Calculated properties

- rhombohedral Bi2Se3 (R-3m), +2.4% uniaxial strain along [11-20]: r2SCAN+D3(BJ) computed minimum vertical band gap 0.546 eV; vs lab value: unstrained Bi2Se3 (tetradymite, R-3m): band gap 0.27 eV (298 K)
- Ni5Ge (P2/m): PBEsol+DMFT largest lasting magnetic moment of any d shell in the paramagnetic regime 0.181 μB, largest instantaneous d-shell magnetic moment 1.022 μB, effective mass enhancement 1.760
- orthorhombic C2 Cs1 N2 Rb1 (Pmm2, no. 25): r2SCAN+D4 (remark: doubtful: the cell and its end members may not have kept one structure) enthalpy of mixing ΔH<sub>mix</sub> from the Pmmn end members RbCN and CsCN 9.902 meV per atom
- orthorhombic Al1 Ga1 Sr1 Zn2 (Imm2, no. 44): r2SCAN+SOC average volume per atom 20.2 Å^3/atom
- orthorhombic K2 Li4 P1 Sb1 (Pmm2, no. 25): GGA-PBEsol average electron effective mass 0.27 m₀
- tetragonal Al1 B1 Li2 S4 (I-4, no. 82): WC directional harmonic mean hole mass ⟨1/m<sub>h</sub>*⟩⁻¹ 0.573 m₀
- rhombohedral K1 La1 Se2 (R-3m, no. 166): HSE average volume per atom 32.5 Å^3/atom
- rhombohedral BN, -1.5% isotropic strain within the (0001) plane: GFN1-xTB (tight binding) average volume per atom 9.0 Å^3/atom; vs lab value: unstrained BN (F-43m): volume 5.91 Å³/atom (diffraction)
- K2ThSnSe4 (P2/m): HSE computed E<sub>gap</sub> 1.78 eV
- monoclinic F1 In1 Mo1 O4 (C2/m, no. 12), pressure: 6 GPa: GGA-PBEsol ε(0) 7.8
- V3Nb (P4/mmm): HISS+SOC average volume per atom 14.2 Å^3/atom
- CsScSeTe (R3m): GGA-PBEsol formation enthalpy -1.42 eV per atom
- tetragonal Ca3 Cu2 Sr1 (P4mm, no. 99): GGA-PBEsol resistivity ρ at 300 K 18.6 μΩ-cm
- rhombohedral K1 Mg4 Sb3 (R-3m, no. 166): GGA-PBEsol average volume per atom 29.9 Å^3/atom
- tetragonal Co1 In4 (I4/mmm, no. 139): r²SCAN density of electronic states g(E) within roughly 0.4 eV on either side of the Fermi level 0.768 states/eV per atom, highest Gamma-point phonon wavenumber of the calculated cell 200.6 cm⁻¹
- L12 PtNi<sub>3</sub> (Pm-3m, no. 221), -1% isotropic strain within the (110) plane: r²SCAN density of electronic states g(E) within roughly 0.2 eV on either side of the Fermi level 1.174 states/eV per atom, average Fermi velocity 3.048 10⁵ m/s, spin polarization ratio near the Fermi energy -73.84 %, max. atomic spin moment m<sub>s</sub> 0.874 μB, strain energy 2.460 meV per atom, mean in-plane stress (negative in compression) -3.948 GPa